Ca3IrO6 [R-3, no. 148] by Boltzmann equation in r²SCAN (remark: without scattering by spins) → κph anisotropy ratio (max/min, 300 K, r2SCAN-BTE) 1.09, smallest eigenvalue of the κL tensor at 300 K (r2SCAN-BTE) 7.08 W/(m K), isotropic average of the lattice thermal conductivity tensor at 300 K (Boltzmann transport, r2SCAN meta-GGA) 7.50 W/(m K)
Mg2ZnS3 [Cc] by Boltzmann equation in r²SCAN → κph anisotropy ratio (max/min, 300 K, r2SCAN-BTE) 1.20, smallest eigenvalue of the κL tensor at 300 K (r2SCAN-BTE) 11.64 W/(m K), mean fractional phonon linewidth ⟨Γ/ω⟩ at T = 300 K from r²SCAN 0.9 %, isotropic average of the lattice thermal conductivity tensor at 300 K (Boltzmann transport, r2SCAN meta-GGA) 12.82 W/(m K)
Sc3CrO6 [R-3] by Boltzmann equation in r²SCAN (remark: without scattering by spins) → κph anisotropy ratio (max/min, 300 K, r2SCAN-BTE) 1.13, smallest eigenvalue of the κL tensor at 300 K (r2SCAN-BTE) 17.34 W/(m K), isotropic average of the lattice thermal conductivity tensor at 300 K (Boltzmann transport, r2SCAN meta-GGA) 18.79 W/(m K), r²SCAN κl,avg at T = 300 K and grain size d = 20 nm 6.11 W/(m K)
MgZnS2 [P-4m2] by Boltzmann equation in r²SCAN+rVV10 → κph anisotropy ratio (max/min, 300 K, r2SCAN-BTE) 1.24, smallest eigenvalue of the κL tensor at 300 K (r2SCAN-BTE) 15.45 W/(m K), mean relative phonon linewidth at 300 K (dispersion-corrected r2SCAN) 1.0 %, isotropic average of the lattice thermal conductivity tensor at 300 K (Boltzmann transport, r2SCAN meta-GGA) 17.94 W/(m K)
trirutile CoTa2O6 by Boltzmann equation in r²SCAN (remark: without scattering by spins) → κph anisotropy ratio (max/min, 300 K, r2SCAN-BTE) 1.22, smallest eigenvalue of the κL tensor at 300 K (r2SCAN-BTE) 5.30 W/(m K), r2SCAN direction-averaged lattice thermal conductivity κL at 300 K 6.1 W/(m K)
Hg2CdS3 [Cc, no. 9] by Boltzmann equation in r²SCAN → κph anisotropy ratio (max/min, 300 K, r2SCAN-BTE) 1.38, smallest eigenvalue of the κL tensor at 300 K (r2SCAN-BTE) 0.49 W/(m K), average phonon linewidth-to-frequency ratio at 300 K from the Boltzmann transport equation with r2SCAN 7.16 %, r2SCAN direction-averaged lattice thermal conductivity κL at 300 K 0.566 W/(m K)
CaMg5O6 [C2/m, no. 12] by Boltzmann equation in r²SCAN → κph anisotropy ratio (max/min, 300 K, r2SCAN-BTE) 1.17, smallest eigenvalue of the κL tensor at 300 K (r2SCAN-BTE) 13.47 W/(m K), mean fractional phonon linewidth ⟨Γ/ω⟩ at T = 300 K from r²SCAN 1.3 %, r2SCAN direction-averaged lattice thermal conductivity κL at 300 K 14.67 W/(m K)
Mg2GaCr3S8 [R-3m, no. 166] by Boltzmann equation in r²SCAN (remark: without scattering by spins) → κph anisotropy ratio (max/min, 300 K, r2SCAN-BTE) 1.07, smallest eigenvalue of the κL tensor at 300 K (r2SCAN-BTE) 10.21 W/(m K), r2SCAN direction-averaged lattice thermal conductivity κL at 300 K 10.71 W/(m K)
CsAgNpS3 [Cmcm] by Boltzmann equation in r²SCAN+rVV10 (remark: without scattering by spins) → κph anisotropy ratio (max/min, 300 K, r2SCAN-BTE) 3.89, smallest eigenvalue of the κL tensor at 300 K (r2SCAN-BTE) 1.01 W/(m K), isotropically averaged lattice contribution to the thermal conductivity at 300 K (vdW-corrected r2SCAN) 2.57 W/(m K)
Ca2Sc2Sn2O [I4/mmm, no. 139] by Boltzmann equation in r²SCAN (remark: without scattering by electrons; metallic, and in good metals electrons carry most of the heat; the lattice part leaves out scattering by electrons, so may be too high) → κph anisotropy ratio (max/min, 300 K, r2SCAN-BTE) 3.58, smallest eigenvalue of the κL tensor at 300 K (r2SCAN-BTE) 1.99 W/(m K), isotropic average of the lattice thermal conductivity tensor at 300 K (Boltzmann transport, r2SCAN meta-GGA) 5.41 W/(m K), r²SCAN κl,avg at T = 300 K and grain size d = 20 nm 2.47 W/(m K)
CdBe4Te5 [I-4m2, no. 119] by Boltzmann equation in r²SCAN → κph anisotropy ratio (max/min, 300 K, r2SCAN-BTE) 2.61, smallest eigenvalue of the κL tensor at 300 K (r2SCAN-BTE) 5.32 W/(m K), mean fractional phonon linewidth ⟨Γ/ω⟩ at T = 300 K from r²SCAN 0.7 %, isotropic average of the lattice thermal conductivity tensor at 300 K (Boltzmann transport, r2SCAN meta-GGA) 11.03 W/(m K)
HfTi2N4 [Cmcm, no. 63] by Boltzmann equation in r²SCAN (remark: without scattering by electrons; metallic, and in good metals electrons carry most of the heat; the lattice part leaves out scattering by electrons, so may be too high) → κph anisotropy ratio (max/min, 300 K, r2SCAN-BTE) 2.67, minimum over directions of the r2SCAN lattice thermal conductivity (LTC) at 300 K 5.16 W/(m K), isotropic average of the lattice thermal conductivity tensor at 300 K (Boltzmann transport, r2SCAN meta-GGA) 8.08 W/(m K)
PbCu2FeSe4 [I-42m, no. 121] by Boltzmann equation in r²SCAN (remark: without scattering by electrons or spins; metallic, and in good metals electrons carry most of the heat; the lattice part leaves out scattering by electrons, so may be too high) → κph anisotropy ratio (max/min, 300 K, r2SCAN-BTE) 1.33, smallest eigenvalue of the κL tensor at 300 K (r2SCAN-BTE) 2.19 W/(m K), isotropic average of the lattice thermal conductivity tensor at 300 K (Boltzmann transport, r2SCAN meta-GGA) 2.67 W/(m K)
Y6IrO12 [R-3, no. 148] by Boltzmann equation in r²SCAN (remark: without scattering by spins) → κph anisotropy ratio (max/min, 300 K, r2SCAN-BTE) 1.25, smallest eigenvalue of the κL tensor at 300 K (r2SCAN-BTE) 5.01 W/(m K), isotropic average of the lattice thermal conductivity tensor at 300 K (Boltzmann transport, r2SCAN meta-GGA) 5.42 W/(m K), r²SCAN κl,avg at T = 300 K and grain size d = 50 nm 3 W/(m K)
Er2SiBr2 [P-3m1] by Boltzmann equation in r²SCAN+rVV10 (remark: without scattering by electrons) → κph anisotropy ratio (max/min, 300 K, r2SCAN-BTE) 10.47, smallest eigenvalue of the κL tensor at 300 K (r2SCAN-BTE) 0.87 W/(m K), isotropically averaged lattice contribution to the thermal conductivity at 300 K (vdW-corrected r2SCAN) 6.37 W/(m K)
HgIn4As4Se [R3m] by Boltzmann equation in r²SCAN+rVV10 (remark: without scattering by electrons) → κph anisotropy ratio (max/min, 300 K, r2SCAN-BTE) 3.37, smallest eigenvalue of the κL tensor at 300 K (r2SCAN-BTE) 1.06 W/(m K), isotropically averaged lattice contribution to the thermal conductivity at 300 K (vdW-corrected r2SCAN) 2.74 W/(m K)
Cu6ZnFe2Si3S12 [I-4] by Boltzmann equation in r²SCAN (remark: without scattering by spins) → κph anisotropy ratio (max/min, 300 K, r2SCAN-BTE) 1.03, smallest eigenvalue of the κL tensor at 300 K (r2SCAN-BTE) 5.67 W/(m K), r2SCAN direction-averaged lattice thermal conductivity κL at 300 K 5.72 W/(m K)
Hf3PtN [Cmcm, no. 63] by Boltzmann equation in r²SCAN (remark: without scattering by electrons; metallic, and in good metals electrons carry most of the heat; the lattice part leaves out scattering by electrons, so may be too high) → κph anisotropy ratio (max/min, 300 K, r2SCAN-BTE) 1.64, smallest eigenvalue of the κL tensor at 300 K (r2SCAN-BTE) 4.17 W/(m K), r2SCAN direction-averaged lattice thermal conductivity κL at 300 K 5.81 W/(m K)
NdScTe3 [Pnma, no. 62] by Boltzmann equation in r²SCAN+rVV10 (remark: without scattering by electrons) → κph anisotropy ratio (max/min, 300 K, r2SCAN-BTE) 1.39, smallest eigenvalue of the κL tensor at 300 K (r2SCAN-BTE) 0.82 W/(m K), isotropically averaged lattice contribution to the thermal conductivity at 300 K (vdW-corrected r2SCAN) 0.953 W/(m K)
GdRhTe [F-43m, no. 216] by Boltzmann equation in r²SCAN (remark: without scattering by spins) → κph anisotropy ratio (max/min, 300 K, r2SCAN-BTE) 1.00, smallest eigenvalue of the κL tensor at 300 K (r2SCAN-BTE) 4.86 W/(m K), r2SCAN direction-averaged lattice thermal conductivity κL at 300 K 4.86 W/(m K)
CdAs2 [I4122, no. 98] by Boltzmann equation in r²SCAN+rVV10 → κph anisotropy ratio (max/min, 300 K, r2SCAN-BTE) 2.03, smallest eigenvalue of the κL tensor at 300 K (r2SCAN-BTE) 2.72 W/(m K), mean relative phonon linewidth at 300 K (dispersion-corrected r2SCAN) 1.8 %, isotropic average of the lattice thermal conductivity tensor at 300 K (Boltzmann transport, r2SCAN meta-GGA) 3.65 W/(m K)
Nd6NpO12 [R-3, no. 148] by Boltzmann equation in r²SCAN (remark: without scattering by spins) → κph anisotropy ratio (max/min, 300 K, r2SCAN-BTE) 1.26, smallest eigenvalue of the κL tensor at 300 K (r2SCAN-BTE) 4.39 W/(m K), r2SCAN direction-averaged lattice thermal conductivity κL at 300 K 4.77 W/(m K)
Y4NiMn3O12 [P-1, no. 2] by Boltzmann equation in r²SCAN (remark: without scattering by electrons or spins) → κph anisotropy ratio (max/min, 300 K, r2SCAN-BTE) 1.13, smallest eigenvalue of the κL tensor at 300 K (r2SCAN-BTE) 5.57 W/(m K), r2SCAN direction-averaged lattice thermal conductivity κL at 300 K 5.99 W/(m K)
MgAl2GeN4 [I-42m, no. 121] by Boltzmann equation in r²SCAN → κph anisotropy ratio (max/min, 300 K, r2SCAN-BTE) 1.04, smallest eigenvalue of the κL tensor at 300 K (r2SCAN-BTE) 90.02 W/(m K), mean fractional phonon linewidth ⟨Γ/ω⟩ at T = 300 K from r²SCAN 0.3 %, isotropic average of the lattice thermal conductivity tensor at 300 K (Boltzmann transport, r2SCAN meta-GGA) 92.39 W/(m K)
Gd2Ni2Cl [P-6m2, no. 187] by Boltzmann equation in r²SCAN+rVV10 (remark: without scattering by electrons or spins; metallic, and in good metals electrons carry most of the heat; the lattice part leaves out scattering by electrons, so may be too high) → κph anisotropy ratio (max/min, 300 K, r2SCAN-BTE) 2.70, smallest eigenvalue of the κL tensor at 300 K (r2SCAN-BTE) 0.70 W/(m K), isotropic average of the lattice thermal conductivity tensor at 300 K (Boltzmann transport, r2SCAN meta-GGA) 1.49 W/(m K)
Mn5O8 [C2/m, no. 12] by Boltzmann equation in r²SCAN (remark: without scattering by spins) → κph anisotropy ratio (max/min, 300 K, r2SCAN-BTE) 1.77, smallest eigenvalue of the κL tensor at 300 K (r2SCAN-BTE) 8.35 W/(m K), r2SCAN direction-averaged lattice thermal conductivity κL at 300 K 12.4 W/(m K)
ordered Cd0.5Zn0.5SiAs2 [I-4, no. 82] by Boltzmann equation in r²SCAN+rVV10 → κph anisotropy ratio (max/min, 300 K, r2SCAN-BTE) 1.13, smallest eigenvalue of the κL tensor at 300 K (r2SCAN-BTE) 10.00 W/(m K), mean relative phonon linewidth at 300 K (dispersion-corrected r2SCAN) 0.7 %, isotropic average of the lattice thermal conductivity tensor at 300 K (Boltzmann transport, r2SCAN meta-GGA) 10.89 W/(m K)
orthorhombic GdScO3 by Boltzmann equation in r²SCAN (remark: without scattering by spins) → κph anisotropy ratio (max/min, 300 K, r2SCAN-BTE) 1.17, smallest eigenvalue of the κL tensor at 300 K (r2SCAN-BTE) 3.78 W/(m K), r2SCAN direction-averaged lattice thermal conductivity κL at 300 K 4.11 W/(m K) [measured: thermal conductivity = 3.5 W/(m K) (350 K, 3-omega)]
half-Heusler ScPtBi by Boltzmann equation in r²SCAN (remark: without scattering by electrons) → κph anisotropy ratio (max/min, 300 K, r2SCAN-BTE) 1.00, smallest eigenvalue of the κL tensor at 300 K (r2SCAN-BTE) 12.04 W/(m K), isotropic average of the lattice thermal conductivity tensor at 300 K (Boltzmann transport, r2SCAN meta-GGA) 12.04 W/(m K)
Cu6MnTaS8 [F-43m, no. 216] by Boltzmann equation in r²SCAN (remark: without scattering by spins) → κph anisotropy ratio (max/min, 300 K, r2SCAN-BTE) 1.00, smallest eigenvalue of the κL tensor at 300 K (r2SCAN-BTE) 5.27 W/(m K), r2SCAN direction-averaged lattice thermal conductivity κL at 300 K 5.27 W/(m K)
CaFeF5 [P21/c, no. 14] by Boltzmann equation in r²SCAN (remark: without scattering by spins) → κph anisotropy ratio (max/min, 300 K, r2SCAN-BTE) 1.17, smallest eigenvalue of the κL tensor at 300 K (r2SCAN-BTE) 1.60 W/(m K), r2SCAN direction-averaged lattice thermal conductivity κL at 300 K 1.77 W/(m K)
Ga8BiAs7 [F-43m, no. 216] by Boltzmann equation in r²SCAN → κph anisotropy ratio (max/min, 300 K, r2SCAN-BTE) 1.00, smallest eigenvalue of the κL tensor at 300 K (r2SCAN-BTE) 18.49 W/(m K), average phonon linewidth-to-frequency ratio at 300 K from the Boltzmann transport equation with r2SCAN 0.50 %, r2SCAN direction-averaged lattice thermal conductivity κL at 300 K 18.5 W/(m K)